When GdCu3Al2 (Cmmm) is calculated with DFT (r2SCAN), the mean atomic volume is 15.8 Å3/atom. When Yb2O2Se (P-3m1) is calculated with DFT (r2SCAN), the mean atomic volume is 16.6 Å3/atom. Experimentally, it has a volume of 16.41 Å³/atom (diffraction). When RaS·8H2O (P2) is calculated with r2SCAN+rVV10, the mean atomic volume is 9.2 Å3/atom. When NiLi2H6 (P4_2/mnm) (no spin) is calculated with DFT (r2SCAN), the mean atomic volume is 8.0 Å3/atom. We ran DFT (r2SCAN) on Rh4GdLiB4 (F222) and found that its mean atomic volume is 13.9 Å3/atom. We ran r2SCAN+U on Co5F14 (P-1) and found that its mean atomic volume is 12.7 Å3/atom. When diantimony pentoxide (Sb2O5) (P-1) is calculated with DFT (r2SCAN), the mean atomic volume is 15.5 Å3/atom. Experiment gives Sb2O5 (C2/c) a volume of 11.37 Å³/atom (diffraction). We ran DFT (r2SCAN) on AlIrPa (P-62m) and found that its mean atomic volume is 19.2 Å3/atom.